First-principles data

With DFT (r2SCAN), we obtain for a (01-12)-oriented delafossite AuAlO2 surface (R-3m) a γ_surf of 1.01 J m-2. With DFT (r2SCAN), we obtain for ordered CuIn1.5Al0.5 (P-4m2) a crystallographic density D_x of 7.09 g/cm³, an energy relative to the most stable decomposition products of 54 meV per atom, a crystal binding energy relative to isolated atoms of 3.16 eV/atom and a total density of states (TDOS) at E_F of 0.30 per eV per atom. With r²SCAN+rVV10, we obtain for a (100)-oriented CuPt2O3 surface (Cccm) a γ_surf of 1.61 J m-2. With r²SCAN+rVV10, we obtain for nitrogen trifluoride (NF3) (P213) a crystallographic density D_x of 2.17 g/cm³, an energy relative to the most stable decomposition products of 7 meV per atom and a crystal binding energy relative to isolated atoms of 2.39 eV/atom. Calculations on Sc6AlB8O3 (P-3m1) with DFT (r2SCAN) yield a total magnetic moment per atom of 0.00 μB/atom. With Boltzmann equation in r²SCAN, with Zr's mass set to 178.5, we obtain for Li3Zr4Ni4In3Sn (R3m) (temperature: 300, mass of: Zr, mass: 178.5) an orientation-averaged phonon thermal conductivity at 300 K from the Boltzmann transport equation using r²SCAN and a modified mass for one element of 7.60 W m⁻¹ K⁻¹, a largest principal value of the r2SCAN BTE lattice thermal conductivity tensor at 300 K with the mass of one element artificially altered of 7.90 W m⁻¹ K⁻¹, a r2SCAN BTE phonon thermal conductivity κ_ph in the direction of poorest heat conduction at 300 K, with one element assigned a different mass of 7.44 W m⁻¹ K⁻¹, a κ_lat anisotropy ratio (max/min) at 300 K from the r2SCAN phonon BTE with mass substitution on a single element of 1.06, a direction-averaged κ_L at 300 K without isotope scattering (r2SCAN phonon BTE, modified atomic mass for one element) of 7.90 W m⁻¹ K⁻¹ and an average phonon linewidth-to-frequency ratio at 300 K from the r2SCAN Boltzmann transport equation with the mass of one element modified of 0.59 %. Calculations on AcAs (Fm-3m) with hybrid DFT (HSE06) yield an optical dielectric constant of 12.65, a lowest optical phonon frequency at Γ of 103 1/cm and a top of the phonon spectrum at Γ with the LO–TO correction applied of 178 1/cm. With Boltzmann equation in r²SCAN, we obtain for Cu2ZnGeTe4 (Pc) (temperature: 300) a lattice thermal conductivity (κ_xx + κ_yy + κ_zz)/3 at 300 K (r2SCAN, BTE) of 7.70 W m⁻¹ K⁻¹, a minimum over directions of the lattice thermal conductivity κ_l at 300 K from r2SCAN Boltzmann transport of 7.42 W m⁻¹ K⁻¹, a lattice thermal conductivity anisotropy ratio κ_max/κ_min at 300 K (BTE, r2SCAN) of 1.06, a mean fractional phonon linewidth at T = 300 K from r²SCAN Boltzmann transport calculations of 1.18 % and a r2SCAN BTE coherent share of κ_lat at 300 K of 1.39 %. Measurements on Cu2ZnGeTe4 (I-4) find a thermal conductivity of 3.8 W/(m K) (295 K, less the electrons' part, lattice part). Calculations on a (11-21)-oriented SrHgZn4 surface (P-6m2) with DFT (r2SCAN) yield a γ_surf of 0.77 J m-2. With DFT (r2SCAN), we obtain for Zr6C5N (C2/m) a heat of formation of -1.20 eV/atom. Calculations on Ti7SiO16 (R-3) with r²SCANh yield a total magnetic moment per atom of 0.00 μB/atom. With r²SCAN+U, we obtain for NiGeO3 (C2/c) a total magnetic moment per atom of 0.00 μB/atom. Calculations on Sc2Cu2Si3 (Cmcm) with DFT (r2SCAN) yield a bulk modulus B_0 of 125 GPa. With r²SCAN+U, we obtain for a (110)-oriented MgFeScO4 surface (P4122) a γ_surf of 1.44 J m-2. Calculations on ZnMnTi2O6 (R32) with r²SCAN+U yield a heat of formation of -2.68 eV/atom. With DFT (r2SCAN), we obtain for ordered ZnGa0.5Al1.5 (P-3m1) a spin polarization of the current (negative for minority spin) of 0.00 %, a minimum plasma frequency over all directions of 9.61 eV, a largest plasma energy ħω_p along any direction of 10.27 eV, a ρλ product of 6.8 10⁻¹⁶ Ω m², a ρ × λ (best axis) of 6.5 10⁻¹⁶ Ω m² and a resistivity scaling figure of merit ρ_0 × λ (worst axis) of 7.4 10⁻¹⁶ Ω m².